Simulation summary

We ran B3LYP on orpiment (As2S3) [P21/c] (remark: it relaxed far from the starting structure) and found that its formation energy from the elements is -0.16 eV/atom. In the lab, it shows a formation enthalpy of -91.6 kJ/mol, or -0.19 eV/atom (orpiment, 298.15 K). We ran PBE0 on alpha-Bi2Mg3 [P-3m1] and found that its cell parameter a is 4.666 Å and its length of lattice vector c is 7.369 Å. In experiments on it, a = 4.67, c = 7.4 Å (anti-La2O3 type (D5_2)). When pyrite-type MnTe2 [Pa-3] is calculated with r²SCAN+D3 (remark: D3 may have made this false; in its own antiferromagnetic order), the magnetic moment per atom is 0.00 μB/atom. When monoclinic LaO4P is calculated with vdW-DF-cx, the elastic stiffness coefficient c33 is 187 GPa, the elastic stiffness coefficient c44 is 46.8 GPa and the elastic stiffness coefficient c66 is 46.1 GPa. We ran BLYP on orthorhombic CCsNS [Pnma] (remark: it relaxed far from the starting structure) and found that its cell parameter a is 8.547 Å, its length of lattice vector b is 7.484 Å and its length of lattice vector c is 8.916 Å. Experimentally, it has a = 7.978, b = 6.332, c = 8.332 Å (diffraction, on the paper's own axes). When zircon-type BiO4V is calculated with DFT-LDA, the formation energy from the elements is -2.23 eV/atom. When chalcopyrite-type GeP2Zn is calculated with r2SCAN meta-GGA (remark: of the electrons alone, at long wavelengths), the RI is 3.23 and the optical anisotropy Δn is 0.0452. In the lab, it shows a refractive index of 3.09 (chalcopyrite) and a size of the birefringence of 0.04 (chalcopyrite, approximate). When potassium blue bronze (K3Mo10O30) is calculated with B3LYP, the magnetic moment per atom is 0.00 μB/atom. We ran r²SCAN+D4 on KAsSe2 [Cc] and found that its average volume per atom is 30.9 A^3/atom. In experiments on KAsSe2 (P1), the volume is 30.79 Å³/atom (diffraction). When NaO6Si2V pyroxene is calculated with MS2, the elastic stiffness coefficient c33 is 281 GPa, the elastic stiffness coefficient c44 is 66.5 GPa and the elastic stiffness coefficient c66 is 87.0 GPa. We ran G0W0 and the Wannier-Mott model, for the lowest exciton, which may be dark or indirect on Tl2Te3 [Cc] (on the r2SCAN+rVV10 structure) (remark: estimated for the indirect exciton, with the direct one at 1.11 eV, and with the binding by the Wannier–Mott model) and found that its calculated optical gap E_opt is 0.73 eV. As measured, Tl2Te3 (C2/c) has a band gap of 0.7 eV. We ran DFT-LDA on galena (PbS) [Fm-3m] and found that its TO(Γ) frequency is 77.6 cm^-1. As measured, it has a zone-centre TO phonon of 67 cm⁻¹ (NaCl type, 77 K).